Computed values

* B1 N1 [P-6m2, hexagonal], under uniaxial strain of +3% in the [11-20] direction, other dimensions fixed: GFN1-xTB (tight binding) E(ε) − E(0) 20.52 meV per atom, uniaxial normal stress (compression negative) 22.97 GPa
* Mg2Ge2N3Cl3 [R3], +1.2% biaxial strain in the (10-10) plane: LDA calculated minimum vertical band gap 1.633 eV
* BiPd intermetallic [P6$_3$/mmc, hexagonal]: CHGNet 0.3.0 (machine-learned potential) atomic volume 23.2 Å3/atom [expt.: volume = 22.04 Å³/atom (diffraction)]
* Se1 Te1 W1, two-dimensional structure, ε$_{biax}$ = +2% in plane: r2SCAN+D3(BJ) lowest zone-center optical phonon frequency (negative if imaginary) 140.1 1/cm
* KNaAl2Te4 [I422], -3% uniaxial strain along [001]: PBEsol atomic volume 29.1 Å3/atom
* C1 O6 Si2 [C222, orthorhombic]: MACE-MPA-0 (machine-learned potential) lowest zone-center optical phonon frequency (negative if imaginary) -158.4 1/cm
* tin selenide SnSe$_2$, two-dimensional structure: PBEsol EA 5.24 eV
* TaRuRhCo intermetallic [Pmmm, orthorhombic], at 7.5 GPa: WC D(E) averaged from about 0.2 eV below to about 0.2 eV above E$_F$ 0.911 states/eV per atom, mean magnitude of the group velocity on the Fermi surface 3.833 10⁵ m/s
* ZrTiP2Cl2, sheet, +1% biaxial strain in its plane: PBEsol (remark: doubtful) D(E) averaged from about 0.2 eV below to about 0.2 eV above E$_F$ 0.138 states/eV per atom
* RbBr2I [P4/mmm]: GW (G₀W₀@LDA) calculated band gap 2.40 eV
* C15 ZrFe$_2$ [Fd-3m, cubic], -2.25% [110] uniaxial strain: MACE-MPA-0 (machine-learned potential) E(ε) − E(0) 3.999 meV per atom, uniaxial normal stress (compression negative) -3.819 GPa
* O4 Si1 Zr1 [P-4m2, tetragonal]: PBE (remark: doubtful: it includes the strain energy of another functional's geometry) formation energy -2.52 eV/atom [expt.: O4 Si1 Zr1 (zircon, I41/amd): formation enthalpy = -2023.8 kJ/mol, or -3.4959 eV/atom (298 K)]
* B2 N3 Sc1 [P6$_3$/mcm, hexagonal]: r2SCAN+rVV10 (remark: doubtful: it includes the strain energy of another functional's geometry) formation energy -1.14 eV/atom
* CoNiCuSn [P21/m]: vdW-DF-cx net magnetic moment μ 0.31 μ_B/atom
* ZnHgTe2 [R3m], +1% biaxial strain in the (0001) plane: PBE E(ε) − E(0) 1.198 meV per atom, average of the two in-plane principal stresses (tension taken as positive) 0.712 GPa
* Mo2 S3 Se1 [P2/m, monoclinic]: GFN1-xTB (tight binding) (remark: doubtful: it relaxed to a cell whose proportions differ from the given one's by over 8%) calculated minimum vertical band gap 1.300 eV
* hafnium molybdenum nitride HfMoN$_2$ [P-3m1, trigonal]: r²SCAN formation energy -1.06 eV/atom
* Co$_2$AlNi intermetallic [P-6m2, hexagonal]: MACE-MPA-0 (machine-learned potential) lowest zone-center optical phonon frequency (negative if imaginary) 105.9 1/cm
* Al3 As2 Ga3 Sb4 [Cm, monoclinic]: PET-OMat-S (machine-learned potential) bulk modulus 50 GPa
* TaIr$_3$ intermetallic [Pm-3m, cubic], at the lattice parameters of ZrIr$_3$: PET-OMat-S (machine-learned potential) v$_L$ (polycrystal) 5.004 km s⁻¹, v$_t$ (polycrystal) 2.979 km s⁻¹, θ$_D$^el 391.8 K
* τ-MnAl [P4/mmm]: PBE D(E) averaged from about 0.2 eV below to about 0.2 eV above E$_F$ 0.542 states/eV per atom, mean magnitude of the group velocity on the Fermi surface 4.640 10⁵ m/s, spin polarisation near the Fermi level -39.99 %, G$_{VRH}$ 82.71 GPa, isotropic Young's modulus in the Voigt–Reuss–Hill (VRH) scheme 205.3 GPa, elastic stiffness c11 286.1 GPa
* TiO2 [Pnma], -1.5% biaxial strain in the (001) plane: PBEsol (remark: without LO-TO splitting) maximum zone-center phonon frequency (no LO-TO splitting) 1011 1/cm [expt.: unstrained TiO2 (rutile, P42/mnm): highest zone-centre phonon = 826 cm⁻¹ (single crystal, B2g mode)]
* ScInO3 [P63/mmc], +3% biaxial strain in the (10-10) plane, other dimensions held: PBEsol average of the two in-plane principal stresses (tension taken as positive) 9.146 GPa
* wurtzite CdO: PBEsol unit-cell parameter a 3.638 Å, c-axis lattice parameter 5.687 Å, density 6.544 g cm⁻³, average nearest-neighbor distance ⟨d$_{NN}$⟩ 2.192 Å [expt.: CdO (rock-salt, Fm-3m): density = 8.15 g/cm³]